DFT results

1. ordered Cd0.25Zn0.75O (P1), 42% unlike-species pairs, P1 ordering: mBJ theoretical band gap 2.11 eV; vs measured: Cd0.25Zn0.75O (alloy, P63mc): band gap 2.46 eV (film, near-band-edge luminescence)
2. AuSbTe2 (P3m1): LDA theoretical band gap 0.00 eV
3. Heusler MnCo2Ge: RPBE theoretical band gap 0.00 eV; vs measured: band gap 0 eV (L21 Heusler, metallic, no gap)
4. LaSi2TaO8 (I-4m2), at 2.5 GPa: HSE03 theoretical band gap 4.44 eV
5. monoclinic aluminum niobate (C2/m), +3% isotropic strain within the (100) plane: HSE06@PBE theoretical band gap 5.38 eV
6. MgZn5S6 (P3m1): PBE theoretical band gap 2.24 eV
7. cubic strontium titanate (Pm-3m), -3% isotropic strain within the (111) plane: PBE theoretical band gap 1.82 eV; vs measured: unstrained SrTiO3 (perovskite, Pm-3m): band gap 3.3 eV
8. Ti3Rh5 (Pbam), [100]–[001] shear strain: +2.25%: LDA theoretical band gap 0.00 eV
9. B20 ruthenium monosilicide, -1.5% axial strain in the [111] direction: WC theoretical band gap 0.20 eV; vs measured: unstrained RuSi (P213): band gap 0.31 eV (activated resistivity)
10. ordered WSe0.5Te1.5 (Pm), +3% strain along [010], no Poisson relaxation: r2SCAN+D3(BJ) theoretical band gap 0.00 eV
11. SnTiNb2S8 (P3m1): GFN1-xTB (tight binding) (remark: doubtful: it relaxed to a cell whose proportions differ from the given one's by over 8%) theoretical band gap 0.00 eV
12. ordered Mg0.5Zn0.5O (P3m1), +3% isotropic strain within the (0001) plane: r²SCAN theoretical band gap 2.31 eV; vs measured: Mg0.5Zn0.5O (alloy): band gap 4.5 eV (film)
13. Ag8SeS3 (Pm-3m): r²SCAN theoretical band gap 0.00 eV
14. PtAl2 (platinum dialuminide) (P4/mmm): PBE theoretical band gap 0.00 eV; vs measured: PtAl2 (Fm-3m): band gap 0 eV (a metal, no gap)
15. ordered W0.5Mo0.5Te2 (P-6m2), -1.6% isotropic strain within the (0001) plane: HSE06@PBE theoretical band gap 1.05 eV
16. AlBN2 (P3m1): GW (G0W0 from PBE) theoretical band gap 3.00 eV
17. Fe3Pt2Ni5 (C2/m), (001)-plane biaxial strain: +4.5%, cell clamped out of plane: PBE theoretical band gap 0.00 eV
18. Ag2TaNbO6 (R-3): HSE06@PBE theoretical band gap 3.54 eV
19. TiSiO4 (titanium orthosilicate) (Cmmm), +4.5% strain along [001], no Poisson relaxation: HSE06 theoretical band gap 2.66 eV
20. SnZnSeTe (Pm): revPBE theoretical band gap 0.00 eV
21. ordered Ga0.5In0.5Sb (F-43m): PBE+D3 theoretical band gap 0.00 eV; vs measured: Ga0.5In0.5Sb (alloy, F-43m): band gap 0.34 eV
22. 6H-silicon carbide (P63mc): PBEsol theoretical band gap 1.92 eV; vs measured: band gap 3.03 eV (6H, 300 K)
23. ordered Sn0.125Ge0.875 (Cm), (001)-plane biaxial strain: +2%, cell clamped out of plane: PBE theoretical band gap 0.00 eV; vs measured: Sn0.125Ge0.875 (alloy, Fd-3m): band gap 0.44 eV (film, 295 K, micro-photoluminescence peak of the direct band-edge emission)
24. C (Fd-3m), +3% biaxial strain in the (110) plane: HSE06 theoretical band gap 5.39 eV; vs measured: unstrained C (diamond, Fd-3m): band gap 5.6 eV (0 K)
25. Tl2Ga2SSe3 (P3m1): HSE06@PBE (remark: doubtful: the gap is so narrow that the bands may be crossed or inverted) theoretical band gap 0.12 eV
26. Pb2Sn2SeSTe2 (Pm), +1% isotropic strain within the (001) plane: PBE theoretical band gap 0.26 eV
27. Ag2YInSe4 (I-4): PBE0@PBE theoretical band gap 2.68 eV
28. Au2AgIn (P-6m2): WC theoretical band gap 0.00 eV
29. BiTaSe4 (P-6m2): WC theoretical band gap 0.00 eV
30. Ca3ZnF8 (Cmmm): HSE06 theoretical band gap 7.97 eV
31. TaNb5AsP5 (Cm), [001]–[010] shear strain: +2.25%: PBEsol theoretical band gap 0.00 eV
32. LiBiZr2Se6 (Pmm2), at 0.5 gigapascals: optB88-vdW theoretical band gap 0.35 eV